{"compound": "UGe3", "space_group": "Pm-3m", "method": "MACE-MPA-0 (machine-learned potential)", "volume per atom [Å3/atom]": 19.0, "measured": "volume = 18.60 Å³/atom (diffraction)"}
{"compound": "Bi₂RuFeO₆", "space_group": "P4/mmm", "system": "under an applied pressure of 20 GPa", "method": "HSE12s", "calculated Eg [eV]": 0.00}
{"compound": "Cu₂ZnGa₂S₅", "space_group": "Cm", "system": "+1.2% isotropic strain within the (010) plane", "method": "r²SCAN", "volume per atom [Å3/atom]": 19.1}
{"compound": "LiLa2FeO6", "space_group": "R-3", "system": "-3% biaxial strain in the (11-20) plane, other dimensions held", "method": "GGA-PBEsol", "remark": "not the ground state; doubtful", "harmonic mean of the directional hole effective masses [m_0]": 1.052}
{"compound": "Hf₂Ni₄ZnGa", "space_group": "P3̄m1", "system": "-1.6% strain applied along the [11̄00] axis", "method": "r²SCAN", "mean density of states in a window of roughly ±0.2 eV centred on EF [states/eV per atom]": 0.600, "E(ε) − E(0) [meV atom⁻¹]": 1.946, "uniaxial normal stress (compression negative) [GPa]": -2.816}
{"compound": "C₂₂H₁₂S₂", "space_group": "P2₁", "system": "under an applied pressure of 4 GPa", "method": "rVV10", "harmonic mean of the directional hole effective masses [m_0]": 1.769}
{"compound": "Pt3Ni4Ge4", "space_group": "P3m1", "system": "+1.6% uniaxial strain along [0001]", "method": "SOGGA", "mean density of states in a window of roughly ±0.4 eV centred on EF [states/eV per atom]": 0.443}
{"compound": "Y₃TiO₆", "space_group": "R3", "method": "PBEsol+U", "maximum local spin moment [μB]": 0.870}
{"compound": "platinum tetrafluoride (PtF₄)", "space_group": "I4₁md", "system": "+0.75% strain applied along the [110] axis", "method": "GGA-PBEsol", "remark": "doubtful: the cell may not be fully relaxed", "electron effective mass [m_0]": 3.90}
{"compound": "ordered SnS₀.₂Te₀.₈", "space_group": "Imm2", "method": "N12", "volume per atom [Å3/atom]": 30.9}
{"compound": "La₂TaNbO₈", "space_group": "P2", "system": "[100]–[010] shear strain: +1.5%", "method": "r²SCAN", "electron effective mass [m_0]": 2.44}
{"compound": "Cu₆Pd₂BiSb", "space_group": "P6̄m2", "system": "in the unit cell of Cu₆In₂BiSb", "method": "r²SCAN", "reflectance at 589 nm [%]": 62.37, "RI at 589 nm": 2.635, "optical extinction coefficient at a wavelength of 589 nm": 3.847, "RI at 193 nm": 1.129, "optical extinction coefficient at a wavelength of 193 nm": 1.796}
{"compound": "zincblende beryllium sulphide", "system": "+1% isotropic strain within the (001) plane", "method": "HSE06", "volume per atom [Å3/atom]": 14.4}
{"compound": "NiAg₄", "space_group": "Immm", "system": "in the unit cell of AuAg₄", "method": "GGA-PBEsol", "K0 [GPa]": 81}
{"compound": "Hf₃SSe₃Te₂", "space_group": "Cm", "system": "-2.25% strain applied along the [010] axis", "method": "rev-vdW-DF2", "volume per atom [Å3/atom]": 25.9}
{"compound": "NbPb₂S₅Se", "space_group": "P3m1", "method": "PBEsol+DMFT", "calculated Eg [eV]": 0.00}
{"compound": "In₃Y₄Fe₂", "space_group": "P2/m", "method": "MS-B86bl", "ΔEf [eV per atom]": -0.38}
{"compound": "Nb4TaC5", "space_group": "I4/m", "method": "PBEsol+DMFT", "largest long-lived d-shell local moment in the paramagnetic state [μB]": 0.000, "largest equal-time local magnetic moment of any d shell [μB]": 1.653, "effective mass enhancement": 1.046}
{"compound": "sodium hydrogen selenide (NaHSe)", "space_group": "P4/nmm", "method": "r²SCAN+D3(BJ)", "volume per atom [Å3/atom]": 20.7}
{"compound": "Zn2HgS2Te", "space_group": "I-4m2", "system": "at 1.5 GPa", "method": "MACE-MPA-0+D3(BJ) (machine-learned potential)", "volume per atom [Å3/atom]": 23.9}
{"compound": "Nb₂PbO₆", "space_group": "C2/c", "method": "GGA-PBEsol", "electron effective mass [m_0]": 1.71}
{"compound": "Pb2STe", "space_group": "Amm2", "method": "rev-vdW-DF2", "volume per atom [Å3/atom]": 30.1}
{"compound": "LaHf5N4", "space_group": "C2/m", "method": "GGA-PBEsol", "mean density of states in a window of roughly ±0.2 eV centred on EF [states/eV per atom]": 0.412}
{"compound": "CrAg₃Te₄", "space_group": "P4̄3m", "method": "HSE06", "maximum local spin moment [μB]": 3.224}
{"compound": "KIF", "space_group": "I4/mmm", "method": "r²SCAN", "elastic modulus C11 [GPa]": 40.14, "elastic modulus C12 [GPa]": 4.53, "elastic modulus C13 [GPa]": 12.78, "elastic modulus C33 [GPa]": 72.20, "elastic modulus C44 [GPa]": -1.94}
{"compound": "Sr₃Sc₄O₉", "space_group": "R3", "method": "r²SCAN", "electron effective mass [m_0]": 0.78}
{"compound": "TaSn₂S₆", "space_group": "R3̄", "system": "[112̄0]–[0001] shear strain: +0.75%", "method": "HSE12s", "calculated Eg [eV]": 0.00}
{"compound": "1T-TiSeS", "space_group": "P3m1", "method": "r²SCAN+rVV10", "volume per atom [Å3/atom]": 20.7}
{"compound": "Co₅Cu₂", "space_group": "Immm", "method": "GGA-PBEsol", "net magnetization [μB per atom]": 1.14}
{"compound": "C₇H₇ClO₄", "space_group": "P1̄", "system": "(010) in-plane biaxial strain of +4.5%, no out-of-plane cell relaxation", "method": "rVV10", "remark": "doubtful: the cell isn't fully relaxed", "harmonic mean of the directional hole effective masses [m_0]": 5.938, "E(ε) − E(0) [meV atom⁻¹]": 3.277, "⟨σ∥⟩ (tension positive) [GPa]": 0.956}
{"compound": "IrPtNi₂Al₄", "space_group": "I4mm", "system": "+3% strain applied along the [110] axis", "method": "HSE06", "mean density of states in a window of roughly ±0.2 eV centred on EF [states/eV per atom]": 0.295}
{"compound": "Sc₆S₂OSe₆", "space_group": "Imm2", "system": "-2.4% isotropic strain within the (001) plane", "method": "HSE06", "cell length a [Å]": 11.83, "unit-cell parameter b [Å]": 12.37, "c-axis length [Å]": 6.467, "mass per unit volume [g/cm^3]": 2.891, "mean nearest-neighbor separation [Å]": 2.348, "smallest first-neighbour distance of scandium [Å]": 1.857}